formula	symmetry	theory	average volume per atom [Å^3/atom]	expt.
sodium tungsten oxide (NaWO3)	P4/mbm	DFT (r2SCAN)	11.5	NaWO3 (Pm-3m): volume 11.41 Å³/atom (diffraction)
KNb12C8Se8	P3m1	DFT (r2SCAN)	18.2	-
nickel thorium oxide (Ni3Th9O16)	P-3m1	DFT (r2SCAN)	14.9	-
Co3Ir intermetallic	Amm2	DFT (r2SCAN)	11.8	-
strontium titanium nitride (Sr15Ti16N32)	P4mm	DFT (PBEsol)	14.4	-
calcium cobalt fluoride (CaCo7F16)	I422	r²SCAN+U	10.8	-
MnFeSnSb2(PO4)6	R3	r²SCAN+U	12.8	-
ScW2Mo intermetallic	P4/nmm	DFT (r2SCAN)	17.7	-
titanium tantalum nitride (TiTa4N5)	R-3m	DFT (r2SCAN)	10.5	-
Zr2Si2AsSe	P4/nmm	DFT (r2SCAN)	18.4	-
Pr2TeF4	R-3m	r²SCAN+rVV10	17.3	-
chalcopyrite Ga0.5Al0.5P	-	DFT (r2SCAN)	20.4	-
Cu2SiSe3	Cc	DFT (r2SCAN)	20.7	-
PdAuBe2 intermetallic	Fm-3m	DFT (r2SCAN)	11.9	-
copper chromate (CuCrO4)	P-1	r²SCAN+U+rVV10	12.3	-
zirconium nitride (Zr7N9)	Immm	DFT (r2SCAN)	13.2	-
iron aluminum silicide (Fe3Al3Si2)	P1	DFT (r2SCAN)	12.3	-
La16Au23Al7SiI	P1	DFT (r2SCAN)	24.4	-
titanium cobalt silicide (Ti6CoSi2)	P-62m	r²SCAN+rVV10	15.1	-
Li2AgGaSiS5	P21	hybrid DFT (HSE06)	20.4	-
zirconium ruthenium selenide (ZrRuSe)	P4/nmm	DFT (r2SCAN)	18.9	-
Cr8Ni3Zn intermetallic	C2/m	DFT (r2SCAN)	12.3	-
WB6O12	R-3	DFT (r2SCAN)	14.1	-
nickel cobalt oxide (NiCoO2)	R-3m	r²SCAN+U	9.4	-
sodium digermanate (Na2Ge2O5)	Pbca	DFT (r2SCAN)	12.8	-
CaPaBi2 intermetallic	R-3m	DFT (r2SCAN)	34.0	-
zirconium tungsten aluminum carbide (Zr36WAl17C18)	P-6m2	DFT (PBEsol)	16.9	-
LiTiWSbO8	P-421m	DFT (r2SCAN)	11.0	-
LT-zirconium molybdate	-	hybrid DFT (HSE06)	18.3	volume 17.87 Å³/atom (diffraction)
sodium lithium copper arsenide (NaLi4CuAs2)	R3m	DFT (r2SCAN)	14.6	-
Cd3BeTe4	Pmn21	r²SCAN+rVV10	31.0	-
ordered CuGaW1.5Mo0.5O8	P1	hybrid DFT (HSE06)	23.1	-